Calculated properties

| compound | space group | case | method | cell volume per atom [Å³ per atom] | observed |
|---|---|---|---|---|---|
| Bi4O7 | P-1 | -1% (001) biaxial strain | MACE-MPA-0 (machine-learned potential) | 15.9 | unstrained Bi4O7 (P-1): volume = 15.47 Å³/atom (diffraction) |